DFT results

Q: What does SevenNet-0 (machine-learned potential) give for rutile VO2 in P42/mnm (+1.6% biaxial strain in the (001) plane)?
A: The volume is 10.5 Å^3/atom.
In the lab, unstrained VO2 (P42/mnm) shows a volume of 9.77 Å³/atom (diffraction).

Q: What does PBE+D3 give for ZnSiN2 in P3m1 (+2.4% biaxial strain in the (0001) plane)?
A: The volume is 11.0 Å^3/atom.

Q: What does GFN1-xTB (tight binding) give for SnSi2 in P3m1 (-2.4% biaxial strain in the (0001) plane)?
A: The volume is 24.5 Å^3/atom.

Task: estimate the PET-MAD-S 1.6+D3(BJ) (machine-learned potential) result for Sb4SeTe5 in Cm (at 3 GPa).
Answer: volume 29.0 Å^3/atom

Q: What does DFT (PBEsol) give for RuNiGe4 in R-3m (-1% biaxial strain in the (10-10) plane)?
A: The volume is 15.8 Å^3/atom.

Task: estimate the GFN1-xTB (tight binding) result for Ga6AlP2As5 in Cm (+0.5% uniaxial strain along [100]).
Answer: volume 23.3 Å^3/atom

Task: estimate the PET-OMAD-S (machine-learned potential) result for ordered Zr0.25Hf0.5Ti0.25S2 in C222 (+2% uniaxial strain along [001]).
Answer: volume 21.7 Å^3/atom

Q: What does PET-MAD-S 1.6 (machine-learned potential) give for In2Ga3AlSb6 in Pmm2 (+1.2% biaxial strain in the (100) plane)?
A: The volume is 31.5 Å^3/atom.

Q: What does DFT (r2SCAN) give for TaW2Mo2 in C2/m (+1.6% biaxial strain in the (001) plane)?
A: The volume is 16.5 Å^3/atom.

Q: What does DFT (PBEsol) give for B2 NiAl in Pm-3m (-0.75% biaxial strain in the (111) plane)?
A: The volume is 11.6 Å^3/atom.
In experiments on unstrained NiAl (Pm-3m), the volume is 11.96 Å³/atom (diffraction).

Q: What does SevenNet-l3i5 (machine-learned potential) give for paraelectric hexagonal YMnO3?
A: The volume is 13.0 Å^3/atom.
In experiments on YMnO3 (P63cm), the volume is 12.41 Å³/atom (293 K, diffraction).

Task: estimate the DFT (LDA) result for NiSi in Pmmn (-0.75% uniaxial strain along [100]).
Answer: volume 10.9 Å^3/atom
Measurements on unstrained NiSi (Pnma) find a volume of 12.15 Å³/atom (diffraction).